We ran optB88-vdW on the (010) CoPtNi surface (space group Imm2, no. 44) (film 8.9 angstroms in thickness) (remark: doubtful: it includes the strain energy of another functional's geometry) and found that its surface energy is 2.54 J/m².
We ran SevenNet-0 (machine-learned potential) on the (10-10) SiGe surface (space group P63mc, no. 186) (slab thickness 6.8 Å, H-passivated) and found that its surface energy relative to the bulk and H2 molecules is 0.046 J/m².
When Ba2Sr2HfZr3O12 (space group P-1, no. 2) is calculated with r²SCAN, the energy of mixing from BaSrHf2O6 and BaSrZr2O6 in the Cmcm structure is 0.351 meV/atom.
We ran SevenNet-l3i5+D3(BJ) (machine-learned potential) on BaPbF2ClI (space group Pm) and found that its formation energy is -2.52 eV per atom.
We ran GGA-PBE on the (11-20) CdNiSe2 surface (space group R3m, no. 160) (film 8.2 angstroms in thickness) and found that its mean distance to the nearest neighbour is 2.380 Å, its distance between the film's outermost nuclei is 7.259 Å and its shortest distance between two atoms is 2.269 Å.
When Cs2PtCl3Br3 (space group R3m, no. 160) is calculated with HSE06@PBE, the calculated band gap is 2.87 eV.
We ran LDA on K2Ba3Sr2Ca (space group R3m, no. 160) (remark: doubtful: it includes the strain energy of another functional's geometry) and found that its formation energy is 0.16 eV per atom.
We ran SCAN on a neutral Ga-site vacancy (V_{Ga}) in Sc3GaN4 (space group P4/mmm, no. 123) (32-atom supercell, referenced to the pure elements) (remark: doubtful: it includes the strain energy of another functional's geometry) and found that its formation energy is 4.82 eV.
We ran r2SCAN+SOC on TaNb3AsP3 (space group Pmm2, no. 25) and found that its density of states within about 0.4 eV of the Fermi level is 0.216 states/eV per atom.
We ran HSE06@PBE on the (110) surface of chalcopyrite MgSiN2 (space group I-42d) (6.5 Å film) and found that its electron affinity is 2.58 eV.
We ran HSE06@PBE on the (11-20) surface of Ga3P2As (space group P3m1) (5.8 Å film) and found that its electron affinity is 4.78 eV.
We ran r²SCAN on B replacing Si (B_{Si}) in HfSiC2 (space group R3m, no. 160) (on 1 of 7 sublattice sites) and found that its substitution energy is 3.69 eV.
When the (11-20) Si2GeSn surface (space group R3m, no. 160) (slab thickness 10.3 Å, H-passivated) is calculated with HSE, the calculated band gap is 1.64 eV.
When Al replacing Si (Al_{Si}) (site 3 of 4) in CoNi3Si4 (space group Pm, no. 6) (on 1 of 16 sublattice sites) is calculated with r²SCAN, the density of states within about 0.4 eV of the Fermi level is 0.275 states/eV per atom.
When the (010) M'-type yttrium orthotantalate surface (film 11.1 angstroms in thickness) is calculated with GGA-PBE, the calculated smallest direct gap is 4.234 eV. Measurements on bulk YTaO4 (C2/c) find a band gap of 5.0 eV (transmittance).
When Al on a lattice site (Al_{C}) in BC8 carbon (on 1 of 32 sublattice sites) is calculated with HSE, the calculated widest gap near the Fermi level is 1.881 eV, the calculated gap between filled and empty levels is 0.761 eV, the net spin moment of the cell is 1 μB and the largest spin moment on one atom is 0.260 μB. When undoped C (diamond, Fd-3m) is measured, the band gap is 5.5 eV.
When NbWB2 (space group Amm2, no. 38) is calculated with GGA-PBEsol, the density of states within about 0.2 eV of the Fermi level is 0.364 states/eV per atom and the mean Fermi velocity is 6.021 10⁵ m/s.
We ran HSE06@PBE on the (11-20) NaLiCl2 surface (space group R-3m, no. 166) (film 11.3 angstroms in thickness) and found that its electron affinity is 1.44 eV.
When the (001) GeSi3 surface (space group P2/m, no. 10) (slab thickness 6.8 Å, H-passivated) is calculated with GGA-PBE, the electron affinity is 3.59 eV.
When the (11-20) surface of GaAlN2 (space group P3m1) (4.8 Å film) is calculated with LDA, the calculated band gap is 1.49 eV.
We ran GGA-PBEsol on Ga replacing Zn (Ga_{Zn}) in K4ZnP2 (space group R-3m, no. 166) ((0001) biaxial strain ε_∥ = +3% (ordered-cell indexing), 1 of 4 sublattice sites) (remark: doubtful) and found that its net spin moment of the cell is 0.253 μB and its largest spin moment on one atom is 0.009 μB.
We ran revPBE on the (110) NiSiAs surface (space group F-43m, no. 216) (film 7.9 angstroms in thickness) (remark: doubtful) and found that its density of states within about 0.2 eV of the Fermi level is 0.361 states/eV per atom.
When the (010) Mg4CdO5 surface (space group Immm, no. 71) (film 8.7 angstroms in thickness) is calculated with PBE+D3, the ionization energy is 4.77 eV.
When the (100) surface of WGeSi (space group C2/m) (4.0 Å film) is calculated with GGA-PBEsol, the calculated band gap is 0.00 eV.